First-principles data

r2SCAN+D3(BJ) gives 1T-TiSe₂ (uniaxial strain ε = +0.75% along [112̄0]) a DOS within ~0.2 eV of EF of 0.218 states/eV per atom, an average vF of 3.149 10⁵ m/s, an energy difference ΔE with respect to the unstrained lattice of 0.381 meV atom⁻¹ and an applied uniaxial stress (σ > 0 for tension) of 0.844 GPa.

DFT-PBEsol predicts that CuAg₃V₄O₁₂ (#71) (+3% equibiaxial strain in (001)) (remark: doubtful: the average over energy may be far from the value at the Fermi level itself, and can even change the other way) has a DOS within ~0.4 eV of EF of 0.423 states/eV per atom.

Measurements on C14H12F12I2N2 (P-1) at ambient pressure find a volume of 12.08 Å³/atom (90 K, diffraction). DFT (LDA) gives C14H12F12I2N2 (P-1) (at 6 GPa) an atomic volume of 8.8 Å^3/atom.

MS0 predicts that MnFe₂Co₄Pt₂ (#156) (remark: doubtful: it includes the strain energy of another functional's geometry) has an enthalpy of formation of -0.10 eV atom⁻¹.

vdW-DF predicts that CrCu₄Rh₂Pd (#115) has a calculated Eg of 0.00 eV.

DFT-PBEsol predicts that MgTlO6Br (P-31m) has an atomic volume of 12.6 Å^3/atom.

DFT (r2SCAN) gives BaPtCdGa2 (I-4m2) a cell parameter a of 4.602 angstrom, a D_calc of 8.407 g/cm3, an average nearest-neighbor distance ⟨dNN⟩ of 2.829 angstrom, a min. Ba–1NN distance of 3.548 angstrom and a distance from barium to the furthest atom in its first coordination sphere of 3.566 angstrom.

DFT-PBEsol predicts that CsRb₂Au₃Sb₂ (#166) has an atomic volume of 32.8 Å^3/atom.

HISS predicts that In₂BiS (#123) has a calculated Eg of 0.00 eV.

DFT-PBEsol predicts that Rh₇Au (#225) has a lowest optical phonon frequency at Γ (imaginary shown as negative) of 107.8 cm-1.

PBE0-1/3 predicts that ordered Sn₀.₂₅Ge₀.₅Si₀.₂₅Te₂ (#81) has a calculated smallest direct gap of 1.771 eV and a median photon energy hν for optical transitions of 4.688 eV.

PBEsol+SOC gives Cs₂RuF₆ (#164) a magnetic moment of 0.22 μ_B/atom.

DFT (r2SCAN) gives Zr₄NO (#65) an atomic volume of 16.1 Å^3/atom.

MACE-MPA-0 (machine-learned potential) gives Ir5CuAl4 (P4/mmm) (-0.5% biaxial strain in the (001) plane) an energy difference ΔE with respect to the unstrained lattice of 0.740 meV atom⁻¹ and an average in-plane normal stress (+ tensile, − compressive) of -1.746 GPa.

B3LYP predicts that CsPbBr3 (P4/mbm) (-1% uniaxial strain along [001]) has a calculated Eg of 3.17 eV.

Experimentally, NaTiS2 (R-3m) has a volume of 17.87 Å³/atom (diffraction). DFT (LDA) gives NaTiS2 (P-3m1) an atomic volume of 17.1 Å^3/atom.

DFT (r2SCAN) predicts that K₂NaFeBr₆ (#225) (remark: not the ground state) has a magnetic moment of 0.50 μ_B/atom.

r2SCAN+rVV10 predicts that C₉H₅N (#2) (under 2 GPa) has a calculated smallest direct gap of 3.029 eV.

DFT (r2SCAN) predicts that Li2TaO3 (C2/m) (Immm order) has an atomic volume of 9.1 Å^3/atom.

mBEEF gives LuFeSi (#63) (remark: doubtful: the cells may be in different spin or electronic states, so their differences needn't come from the stated change) a ΔE relative to Pnma of -47.27 meV atom⁻¹.

In experiments on LaNiO3 (R-3c), the volume is 11.30 Å³/atom (diffraction). SevenNet-0 (machine-learned potential) predicts that rhombohedral LaNiO₃ has an atomic volume of 11.7 Å^3/atom.

DFT-PBEsol gives Ca₃Hg₃As₂Sb (#189) (remark: doubtful: the cell is unstable against strain in DFT) an isotropic shear modulus μ (Hill approximation) of 6.08 GPa, an isotropic Young's modulus in the Voigt–Reuss–Hill (VRH) scheme of 17.56 GPa, an elastic stiffness constant C11 of 65.88 GPa, an elastic stiffness constant C12 of 59.10 GPa, an elastic stiffness constant C13 of 31.88 GPa and an elastic stiffness constant C33 of 85.38 GPa.

DFT (r2SCAN) predicts that Sn₃Ge₁₂Pb (#156) has a calculated Eg of 0.00 eV.

DFT (r2SCAN) gives ordered Mg₀.₂₅Cd₀.₇₅S₀.₅Se₀.₅ (#160) ((0001) in-plane biaxial strain of +3%, no out-of-plane cell relaxation) a calculated smallest direct gap of 0.839 eV.